Calculated properties

Bi_Se (next to 1 Pt and 2 Sn) in monoclinic SnPtSe4 in P2/m, #10 (1 of 16 replaced) was studied in rev-vdW-DF2, where its electronic DOS in a window of about ±0.4 eV centered on the Fermi energy equals 0.278 states/eV per atom.

the tetragonal ordered Hf0.5Ti0.5N (110) surface in P4/mmm, #123 (slab thickness = 4.4 Å) was studied in PBEsol, where its electronic DOS in a window of about ±0.2 eV centered on the Fermi energy equals 0.524 states/eV per atom.

Measurements on the (110) surface of ZnTe (F-43m) find an ionisation energy of 5.76 eV ((110) face). Within LDA, the cubic ZnTe (110) surface in F-43m, #216 (slab thickness = 8.5 Å) is found to have a valence band maximum below the vacuum level of 5.30 eV.

In2Al5AsSb3P3 in Cm was studied in PBEsol, where its theoretical band gap Eg equals 0.57 eV.

Within PBEsol+D3, a sheet of orthorhombic In2Te5 in Cmc2_1, #36 (2-layer slab) is found to have an EA of 4.07 eV.

A sheet of orthorhombic AsN in Cmc2_1, #36 (1L nanosheet) was studied in HSE06@PBE, where its theoretical band gap Eg equals 2.79 eV.

Hf substituting for Zr in ZrN in P63/mmc (5.56% Hf) was studied in r²SCAN, where its electronic DOS in a window of about ±0.4 eV centered on the Fermi energy equals 0.257 states/eV per atom.

Within PBEsol, the rhombohedral Sb (0001) surface (slab thickness = 14.7 Å) is found to have an electronic DOS in a window of about ±0.2 eV centered on the Fermi energy of 0.124 states/eV per atom.